First-principles data

At the SevenNet-l3i5 (machine-learned potential) level, orthorhombic NbV<sub>3</sub>O<sub>8</sub> (#21) shows a mean atomic volume of 12 Å³/atom.
At the PET-OMat-S (machine-learned potential) level, monoclinic Pd<sub>2</sub>FeNiO<sub>4</sub> (#12) shows a lowest ω<sub>opt</sub>(Γ) (< 0 if imaginary) of 94.70 cm^-1.
According to PET-OMat-S (machine-learned potential), Pt6GaPb (P4/mmm) has a mean atomic volume of 16 Å³/atom.
At the GGA-PBEsol level, tetragonal LaCuOSe (#129) shows a unit-cell parameter a of 4.017 angstrom, a c of 8.643 angstrom, a ρ of 7.084 g/cm³, a mean nearest-neighbor separation of 2.420 angstrom, a shortest Cu–X distance (X in the first shell) of 2.483 angstrom and a d<sub>max</sub> from Cu to its first coordination shell of 2.483 angstrom. As measured, LaCuOSe (P4/nmm) has a = 4.066, c = 8.812 Å.
According to GGA-PBEsol, rhombohedral MnFe<sub>3</sub> (#166) has an electronic DOS in a window of about ±0.2 eV centered on the Fermi energy of 1.176 states/eV per atom, an average v<sub>F</sub> of 2.761 10⁵ m/s, a spin polarization around the Fermi energy of 48.75 % and a largest single-site spin moment (m<sub>max</sub>) of 1.993 μ_B.
According to PET-OMat-S (machine-learned potential), GeSiN2O (Cm) has a lowest ω<sub>opt</sub>(Γ) (< 0 if imaginary) of 211.9 cm^-1.
At the PBE0 level, rhombohedral ordered Mg<sub>0.75</sub>Zn<sub>0.25</sub>O (#166) shows a theoretical energy band gap of 5.6 eV.
At the PET-OMAD-S (machine-learned potential) level, cubic ReO<sub>3</sub> (remark: without LO-TO splitting) shows a highest phonon wavenumber at q = 0 (without LO–TO splitting) of 710 cm^-1.
At the LDA level, L12 Pt3In (Pm-3m) shows an electronic DOS in a window of about ±0.2 eV centered on the Fermi energy of 0.760 states/eV per atom and an average v<sub>F</sub> of 3.919 10⁵ m/s.
According to MACE-MPA-0 (machine-learned potential), orthorhombic MnCoPtPd (#47) (remark: without LO-TO splitting) has a highest phonon wavenumber at q = 0 (without LO–TO splitting) of 210 cm^-1.
According to GGA-PBEsol, hexagonal Zr<sub>3</sub>W<sub>2</sub>Si<sub>3</sub> (#193) (strained +5.4% in shear between [11-20] and [1-100]) has a mean nearest-neighbor separation of 2.645 angstrom, a shortest Si–X distance (X in the first shell) of 2.635 angstrom and a d<sub>max</sub> from Si to its first coordination shell of 3.091 angstrom.
At the GFN1-xTB (tight binding) level, orthorhombic ordered Sn<sub>0.4</sub>Si<sub>0.1</sub>Ge<sub>0.5</sub> (#44) (+1.5% uniaxial deformation along [010]) shows an E(ε) − E(0) of 0.986 meV/atom and a σ<sub>uniaxial</sub> (tensile > 0) of 0.702 GPa.
At the PET-OMAD-S (machine-learned potential) level, orthorhombic Sr<sub>3</sub>Ca<sub>3</sub>Au<sub>2</sub>Hg<sub>2</sub> (#38) (-1% (001) biaxial strain) shows an E(ε) − E(0) of 0.879 meV/atom and a ⟨σ<sub>∥</sub>⟩ (tension positive) of -0.433 GPa.
According to RPBE, a nanosheet of ordered AlSe<sub>0.5</sub>S<sub>0.5</sub> (under an in-plane biaxial strain of +1.5%) has a theoretical energy band gap of 2.0 eV.
According to PBE+D3, rhombohedral CuZnSn<sub>2</sub>O<sub>6</sub> (#146) (P = 16 GPa) has a net spin moment of 0.1 μB per atom.
At the GGA-PBEsol level, trigonal In<sub>2</sub>GaP<sub>3</sub> (#156) shows a mean atomic volume of 24 Å³/atom.
At the PET-OMat-S (machine-learned potential) level, tetragonal NiGa<sub>2</sub>Se<sub>4</sub> (#121) shows an isotropic shear modulus μ (Hill approximation) of 14.77 GPa, a VRH Young's modulus of 38.32 GPa, a C11 of 46.04 GPa, a C12 of 28.18 GPa, a C13 of 22.88 GPa and a C33 of 43.73 GPa.
At the GGA-PBE level, monoclinic Ru<sub>4</sub>PtCu<sub>4</sub>Al<sub>3</sub> (#8) (+1% (001) biaxial strain) shows a mean atomic volume of 14 Å³/atom.
At the GGA-PBE level, monoclinic ZrWGa<sub>6</sub> (#12) (+2% (010) biaxial strain) shows a d<sub>max</sub> from W to its first coordination shell of 2.994 angstrom and an out-of-plane strain ε<sub>⊥</sub> for the (010) orientation of -1.548 %.
According to GFN1-xTB (tight binding), CaF2-type CoSi<sub>2</sub> (+2.4% (001) biaxial strain) (remark: without LO-TO splitting) has a highest phonon wavenumber at q = 0 (without LO–TO splitting) of 345 cm^-1.
At the SevenNet-0 (machine-learned potential) level, rhombohedral MnFeCo<sub>3</sub>Ni<sub>3</sub> (#166) shows a C44 of 39.75 GPa, a ν (Hill average) of 0.339, an aggregate compressional wave velocity V<sub>P</sub> of 4.688 km/s, an aggregate shear-wave velocity V<sub>S</sub> of 2.317 km/s and a Debye temperature derived from elastic moduli of 347.1 K.
According to r²SCAN, monoclinic LuTa<sub>3</sub>O<sub>9</sub> (#11) (-2.25% equibiaxial strain in (100), other strain components zero) has a mean nearest-neighbor separation of 1.945 angstrom, a shortest Lu–X distance (X in the first shell) of 2.250 angstrom and a d<sub>max</sub> from Lu to its first coordination shell of 2.472 angstrom.
According to MACE-MPA-0 (machine-learned potential), orthorhombic GeTiO<sub>4</sub> (#65) has a lowest ω<sub>opt</sub>(Γ) (< 0 if imaginary) of 107.6 cm^-1.
According to GGA-PBEsol, rhombohedral Al<sub>2</sub>O<sub>3</sub> (#148) has a mean atomic volume of 9 Å³/atom. In the lab, Al2O3 (R-3c) shows a volume of 8.47 Å³/atom (diffraction).
According to MACE-MPA-0 (machine-learned potential), orthorhombic Ag<sub>12</sub>Sn<sub>3</sub>Sb (#25) has a mean atomic volume of 20 Å³/atom.
At the PBE+D3(BJ) level, Al2TeSe (R3m) shows a low-frequency dielectric constant of 9.
At the r²SCAN level, trigonal ScBN<sub>2</sub> (#156) shows a theoretical energy band gap of 2.5 eV.
According to MACE-MPA-0+D3(BJ) (machine-learned potential), tetragonal Mg<sub>2</sub>AlTaO<sub>6</sub> (#123) has a ΔE<sub>f</sub> of -2.7 eV/atom.
According to rSCAN, ZnSiPAs (P3m1) (remark: doubtful: it includes the strain energy of another functional's geometry) has a ΔE<sub>f</sub> of -0.2 eV/atom.
At the GGA-PBE level, WS2 (Pa-3) shows an electronic DOS in a window of about ±0.4 eV centered on the Fermi energy of 1.034 states/eV per atom.
According to GGA-PBE, orthorhombic NaAgH<sub>2</sub>S<sub>2</sub> (#49) has a ΔE<sub>f</sub> of -0.4 eV/atom.
At the r²SCAN level, tetragonal Ba<sub>2</sub>BiTaO<sub>6</sub> (#123) (P = 7.5 GPa) shows a unit-cell parameter a of 4.221 angstrom, a c of 8.463 angstrom, a ρ of 8.377 g/cm³, a mean nearest-neighbor separation of 2.224 angstrom, a shortest Bi–X distance (X in the first shell) of 2.110 angstrom and a d<sub>max</sub> from Bi to its first coordination shell of 2.318 angstrom.